First-principles data

compound, symmetry, functional, calculated lowest direct bandgap [eV], calculated E_g (with SOC) [eV], experiment
Ta2O5, C2, r2SCAN meta-GGA, 3.40, 2.87, "Ta2O5 (Amm2): band gap = 4.0 eV (powder, diffuse reflectance); Ta2O5 (phase not stated): band gap = 3.9 eV"